| crystal | space group | case | method | remark | result | expt. |
|---|---|---|---|---|---|---|
| C$_{12}$H$_{12}$Br$_2$Cl$_2$CuN$_2$ | #2 | under biaxial strain of -1.5% in the (001) plane | HSE06+D3 | - | cell volume per atom 12.1 Å³ per atom | unstrained C12H12Br2Cl2CuN2 (P-1): volume 12.40 Å³/atom (111 K, diffraction) |
| ordered In$_{0.2}$Ga$_{0.8}$P$_{0.4}$As$_{0.6}$ | #44 | -1% strain applied along the [010] axis | PBEsol | - | direction-averaged hole mass m$_h$ (harmonic mean) 0.304 m₀; E(ε) − E(0) 0.861 meV/atom; uniaxial stress σ (positive in tension) -1.158 GPa | - |
| Hg1 K2 Se4 Sn1 | #121 | - | r2SCAN | doubtful | conduction-band effective mass 0.27 m₀ | - |
| ordered Mg$_{0.5}$Zn$_{0.5}$Na$_2$SiSe$_4$ | #38 | 2 GPa | HSE12s | - | computed lowest direct bandgap 2.377 eV | - |
| Ag1 Ca1 Cl4 | #140 | - | PBEsol | - | DOS near E$_F$ (about ±0.4 eV) 0.351 states/eV per atom | - |
| C$_8$H$_{26}$Al$_2$N$_4$ | #2 | under biaxial strain of -1% in the (001) plane | rVV10 | - | E(ε) − E(0) 0.023 meV/atom; ⟨σ$_∥$⟩ (tension positive) -0.239 GPa | - |
| Ge2 Ta1 Ti6 | #189 | - | PET-MAD-S 1.6 (machine-learned potential) | - | cell volume per atom 16.9 Å³ per atom | - |
| Cu1 Mg4 Pd7 Zr4 | #8 | - | r2SCAN | - | mean distance d$_{avg}$ of the 11 nearest atoms from the Cu site 2.796 Å | - |
| Bi1 Sc3 Te2 | #71 | - | r2SCAN | - | DOS near E$_F$ (about ±0.2 eV) 0.647 states/eV per atom | - |
| Li2CaAg2P2 | R-3m | -1.6% biaxial strain in the (10-10) plane | r2SCAN | - | DOS near E$_F$ (about ±0.2 eV) 0.073 states/eV per atom; E(ε) − E(0) 3.401 meV/atom; ⟨σ$_∥$⟩ (tension positive) -1.845 GPa | - |
| Fe1 Rh1 Ta1 Ti1 | #216 | - | PBEsol | - | cell volume per atom 14.3 Å³ per atom | - |
| Al1 Ga1 Te3 | #36 | - | HSE06+D3(BJ) | - | computed energy band gap 1.40 eV | - |
| As1 Bi1 Ir2 S2 | #4 | - | DD-RSH-CAM | - | computed lowest direct bandgap 1.815 eV | - |
| B2 MnPd | - | under biaxial strain of +1.2% in the (001) plane | WC | not the ground state | DOS near E$_F$ (about ±0.2 eV) 0.525 states/eV per atom; average band velocity magnitude at E$_F$ 5.239 10⁵ m/s; spin polarization P close to the Fermi level -50.86 %; highest spin magnetic moment among all atomic sites 3.783 Bohr magnetons; magnetocrystalline anisotropy energy E$_{MCA}$ (positive favors an easy axis) 0.049 meV/atom; magnetocrystalline anisotropy constant K (K > 0 for an easy axis) 0.542 MJ/m³ | unstrained MnPd (P4/mmm): ordered moment 4.4 μB (for Mn, neutron diffraction) |
| pyrite-type PtN$_2$ | - | under biaxial strain of -1.5% in the (111) plane | N12 | - | conduction-band effective mass 0.47 m₀ | - |
| RbBe4As3 | P4/mmm | on the lattice of CsBe4As3 | HSE06 | - | mean nearest-neighbour distance 2.453 Å; mean distance d$_{avg}$ of the 20 nearest atoms from the Rb site 3.895 Å | - |
| Cr4 W5 | #139 | - | PBEsol | - | cell volume per atom 13.8 Å³ per atom | - |
| HfTiZr2Se2Te6 | P1 | - | r2SCAN+D3(BJ) | - | cell volume per atom 28.7 Å³ per atom | - |
| Ba2 Pd1 S1 | #166 | - | PBEsol | - | B$_0$ 39 GPa | - |
| C$_2$H$_8$MgN$_2$O$_4$Se$_2$ | #14 | 8 GPa | HSE06+D3 | - | computed energy band gap 4.41 eV | - |
| BaCu3O4 | Cmmm | -2.25% uniaxial strain along [100], other dimensions held | HSE06 | doubtful | highest spin magnetic moment among all atomic sites 0.643 Bohr magnetons | - |
| Bi1 F1 Ni1 Pb1 | #129 | - | PBEsol+DMFT | - | computed energy band gap 0.00 eV | - |
| Nb1 S4 Se2 Sn2 | #156 | - | LDA | - | DOS near E$_F$ (about ±0.2 eV) 0.361 states/eV per atom | - |
| Cd1 Y2 Zn2 | #127 | using the Y$_2$Zn$_2$In cell parameters | PBEsol | - | arithmetic mean of the Voigt and Reuss shear moduli 34.27 GPa; Hill Young's modulus E$_H$ 87.81 GPa; C$_{11}$ 111.4 GPa; C$_{12}$ 36.05 GPa; C$_{13}$ 53.91 GPa; C$_{33}$ 91.75 GPa | - |